DFT results

formula, space group, theory, V/N [Å^3/atom], lab value
HfZrTiNi4As2P2, "Pm, #6", r2SCAN meta-GGA, 14.6, -
lanthanum platinum germanide La3Pt2Ge2, "Immm, #71", PET-MAD-S 1.6 (machine-learned potential), 25.3, -
hafnium titanium chromium nitride Hf2TiCrN4, "I-4m2, #119", r2SCAN meta-GGA, 10.6, -
ScPd2Pb, Fm-3m, MACE-MPA-0 (machine-learned potential), 18.7, -
Cu2GeSe3, Cmc21, HSE06 hybrid DFT, 21.9, "Cu2GeSe3 (Cc): volume = 21.48 Å³/atom (293 K, diffraction)"
NaBe2Zn2P3, C2/m, MACE-MPA-0 (machine-learned potential), 16.8, -
manganese cobalt telluride Mn3Co2Te6, "R-3, #148", DFT (PBEsol), 19.8, -
Cd2Zn3HgS3Se3, "Cm, #8", DFT (PBEsol), 23.6, -